First-principles data

At the r2SCAN+SOC level, A15 Nb3Ga (space group #223) shows a mean atomic volume of 17.2 Å³/atom. Experimentally, it has a volume of 17.21 Å³/atom (diffraction).

At the GGA-PBE level, griceite (lithium fluoride) (uniaxially strained by +1.5% along [001]) shows a mean atomic volume of 8.6 Å³/atom. Experiment gives unstrained LiF (Fm-3m) a volume of 8.17 Å³/atom (diffraction).

At the CHGNet 0.3.0 (machine-learned potential) level, B1 strontium sulfide shows a mean atomic volume of 27.9 Å³/atom. In the lab, SrS (Fm-3m) shows a volume of 27.27 Å³/atom (diffraction).

According to GGA-PBEsol, cesium bismuthide (space group #225) has a mean atomic volume of 48.5 Å³/atom.